Computed values

In the lab, undoped MgSiAs2 (I-42d) shows a band gap of 1.83 eV. At the HISS level, Fe_Si in chalcopyrite magnesium silicon arsenide (1 in 8) shows a calculated widest DOS gap near the Fermi level EF of 1.216 eV, a calculated occupied-unoccupied gap of 0.000 eV, a total spin magnetic moment of the cell of 4 μB and a maximum local spin moment of 3.723 μB.
According to r²SCAN, a (010)-oriented surface of Hf6C5O (C2/m) (14.6 Å film) has a mean NN distance of 2.224 angstrom, an extent of the slab's atomic coordinates along the surface normal of 12.95 angstrom and a minimum distance between any two atoms of 2.162 angstrom.